With PBEsol, we obtain for ordered Zr0.25Ti0.75O2 in Cm (+3% isotropic strain within the (010) plane) a volume of 12.5 Å³ per atom.
Calculations on the zirconium nitride Zr2N in P42/mnm (uniaxial [001] strain of +1.2%) with r2SCAN yield a volume of 16.3 Å³ per atom.
With PBE+D3(BJ), we obtain for ordered GaP0.5Sb0.5 in P-4m2 (+2% isotropic strain within the (001) plane) a volume of 25.0 Å³ per atom.
With PET-MAD-S 1.6+D3(BJ) (machine-learned potential), we obtain for trigonal Te in P3121 (-1% isotropic strain within the (0001) plane) a volume of 34.5 Å³ per atom. Measurements on unstrained Te (P3121) find a volume of 33.94 Å³/atom (diffraction).
Calculations on the scandium manganese nickel phosphide ScMnNi2P2 in Pmn21 (+3% isotropic strain within the (001) plane) with SevenNet-0 (machine-learned potential) yield a volume of 13.1 Å³ per atom.
With PET-OMat-S (machine-learned potential), we obtain for 4H-SiC (uniaxial [0001] strain of -0.8%) a volume of 10.4 Å³ per atom. Measurements on unstrained SiC (R3m) find a volume of 10.34 Å³/atom (diffraction).
Calculations on HfO2 in C2/m (+0.8% biaxial strain in the (100) plane) with PET-OMAD-S (machine-learned potential) yield a volume of 14.4 Å³ per atom. When unstrained HfO2 (P21/c) is measured, the volume is 11.53 Å³/atom (diffraction).
Calculations on the tin carbide SnC in P63mc with PET-OMat-S (machine-learned potential) yield a volume of 16.4 Å³ per atom.